Calculated properties

Crystal  Symmetry  Case  Method  Volume [Å³/atom]  experiment
Mn2GaAl  Pmmm  spins alternating (001) planes  RPBE  14  -
KLiTe  P4/nmm  -1.5% biaxial strain in the (001) plane  DFT (PBEsol)  29  unstrained KLiTe (P4/nmm): volume 30.12 Å³/atom (diffraction)
PbMgSeTe  P3m1  -  revTPSS  35  -
Au-Bi-In-Sn compound Au$_{3}$Bi$_{3}$In$_{2}$Sn  P3m1  +3% biaxial strain in the (0001) plane  DFT (PBE)  28  -
HfMoCN  P-6  at 4 GPa  r2SCAN meta-GGA  12  -
CuPt-ordered InAlP2  R3m  -  PBEsol+D3(BJ)  22  -
ordered CdS$_{0.5}$Se$_{0.5}$  R3m  +1% biaxial strain in the (0001) plane  SevenNet-0+D3(BJ) (machine-learned potential)  27  -
Cu-Mn compound Cu$_{3}$Mn  Pmmm  -1.5% biaxial strain in the (001) plane  DFT (PBEsol)  12  -
titanium oxide TiO$_{2}$  P6$_{2}$22  -  DFT (PBEsol)  20  TiO2 (P42/mnm): volume 10.39 Å³/atom (300 K, diffraction)
hexagonal close-packed Al  -  -  DFT (PBE)  17  Al (Fm-3m): volume 16.41 Å³/atom (diffraction)
Ge$_{2}$SiN$_{4}$  Cc  +0.75% biaxial strain in the (001) plane  DFT (PBEsol)  11  -
titanium selenide TiSe  P6$_{3}$/mmc  +2.4% biaxial strain in the (0001) plane  r2SCAN+rVV10  17  unstrained TiSe (P63/mmc): volume 17.06 Å³/atom (diffraction)
rubidium palladium selenide Rb$_{2}$Pd$_{3}$Se$_{4}$  Fddd  -  MACE-MPA-0 (machine-learned potential)  28  -
cesium strontium arsenide Cs$_{5}$Sr$_{2}$As$_{3}$  I4/mmm  -  MACE-MPA-0 (machine-learned potential)  42  -
HgZn3S4  Pm  at 4.5 GPa  DFT (PBEsol)  20  -
ordered Mg$_{2}$Cd$_{0.5}$Hg$_{0.5}$As$_{2}$  Pm  -  DFT (PBEsol)  21  -
Ca-Cu compound Ca$_{2}$Cu  Pnma  +1.2% uniaxial strain along [100]  PET-OMat-S (machine-learned potential)  30  -
NbAl5  P6322  -  PET-OMat-S (machine-learned potential)  16  -
zirconium carbide ZrC  P6$_{3}$/mmc  -  DFT (PBE)  16  ZrC (Fm-3m): volume 12.98 Å³/atom (298 K, diffraction)
ordered Mg$_{0.2}$Zn$_{0.8}$O  R3m  at 20 GPa  DFT (PBEsol)  11  -
ruthenium nickel silicide RuNi$_{3}$Si$_{8}$  Cmmm  -  DFT (PBE)  14  -
Ru-Al compound RuAl$_{2}$  I4/mmm  -  SevenNet-0 (machine-learned potential)  14  -
Fe-Pd-Ni-Pt compound FePdNiPt  P4/mmm  -  DFT (PBEsol)  13  -
BaSbBr  Fdd2  -  DFT (PBEsol)  38  -